Computed values

According to PBE, BiNa₃O₄ (100) [I4̄2m] (d_slab = 13.1 Å) has an EA of 5.13 eV. According to r²SCAN, the (110) surface of SnGe [F-43m] (8.6 Å film, hydrogen-capped) has an EA of 3.63 eV. At the LDA level, HgCdTe₂ (112̄0) [P3m1] (d_slab = 9.1 Å) shows an EA of 4.21 eV. According to r²SCAN, B1 lithium chloride (110) (d_slab = 14.3 Å) has an EA of 1.10 eV. At the PBE level, an atomically thin sheet of SnSSe (remark: doubtful) shows an EA of 5.43 eV. According to PBE+D3, Al₂PAs (010) [Cm] (d_slab = 7.9 Å) has an EA of 4.11 eV. According to PBE, an atomically thin sheet of Mo₃WS₈ [Cm] (1-layer-thick film) has an EA of 4.08 eV. According to PBEsol, Zn₂Cd₃S₃Se₂ (112̄0) [R3m] (d_slab = 6.1 Å) has an EA of 4.01 eV. At the revPBE level, wurtzite gallium(III) antimonide (112̄0) [P6₃mc] (d_slab = 8.8 Å) shows an EA of 3.71 eV. Measurements on GaSb (cubic, F-43m) find an electron affinity of 4.06 eV (300 K). At the r²SCAN level, a sheet of Al4TeSeO2 (remark: doubtful) shows an EA of 3.97 eV. According to HSE06@PBE, lithium aluminium oxide (001) [P4₁2₁2] (d_slab = 9.4 Å) has an EA of 2.14 eV. According to PBE+D3(BJ), AlLaTe₃ (100) [I4̄m2] (d_slab = 4.4 Å) has an EA of 4.21 eV. According to PBE+D3(BJ), an atomically thin sheet of BiCaS₂F [P4/nmm] (1-layer-thick film) has an EA of 4.15 eV. At the LDA level, the (100) surface of GaAl2P3 [I-4m2] (5.8 Å film) shows an EA of 5.27 eV. At the revTPSS level, the (10-10) surface of CsCdBr3 [P63/mmc] (19.8 Å film) shows an EA of 2.52 eV. According to HSE06@PBE, ZnSiS₃ (010) [Cc] (d_slab = 16.7 Å) has an EA of 3.94 eV. According to LDA, an atomically thin sheet of PtHfSSe₃ [Cm] (4L) (remark: doubtful) has an EA of 5.09 eV. According to PBEsol, the (110) surface of In2PAs [I-42d] (17.2 Å film) has an EA of 4.42 eV. At the rev-vdW-DF2 level, VAlC₂ (112̄0) [P3m1] (d_slab = 6.8 Å) shows an EA of 4.20 eV. At the PBE level, the (11-20) surface of ZnSiSe3 [R3c] (12.9 Å film) (remark: doubtful: the cells may differ in a second way, such as a distortion that only some of them made, so their differences needn't come from the stated change) shows an EA of 3.94 eV. At the rev-vdW-DF2 level, an atomically thin sheet of orthorhombic germanium(II) sulfide [Pnma] (1-layer-thick film) shows an EA of 3.52 eV. When GeS (Pnma) is measured, the electron affinity is 4.11 eV (photoemission ionisation energy minus band gap). At the r²SCAN+D3(BJ) level, t-zirconium(IV) oxide (101) (d_slab = 8.8 Å) shows an EA of 2.87 eV. As measured, ZrO2 (phase not stated) has an electron affinity of 2.4 eV. At the r²SCAN level, AgPAsI (110) [Pmm2] (d_slab = 5.5 Å) shows an EA of 4.35 eV. At the RPBE level, Si₂CGe (112̄0) [P3m1] (d_slab = 8.7 Å) shows an EA of 4.23 eV. At the HSE06 level, an atomically thin sheet of carborundum shows an EA of 2.18 eV. At the PBEsol level, BaSeS₃ (001) [P2₁/m] (d_slab = 20.4 Å) shows an EA of 4.03 eV. According to PBE+U, the (0001) surface of InCu3O2 [R-3m] (13.1 Å film) has an EA of 3.69 eV. According to PBEsol, an atomically thin sheet of arsenic (at an in-plane biaxial strain of +2%) has an EA of 4.09 eV. At the PBEsol level, AlScN₂ (110) [P4/mmm] (d_slab = 8.7 Å) shows an EA of 2.42 eV. At the r²SCAN+rVV10 level, an atomically thin sheet of plumbous bromide [Cmce] (3L) shows an EA of 4.17 eV. At the LAK level, the (110) surface of TiSiO4 [Imm2] (9.7 Å film) shows an EA of 5.42 eV. At the PBEsol level, an atomically thin sheet of Sn₃S₂Se₄ (remark: doubtful) shows an EA of 5.32 eV.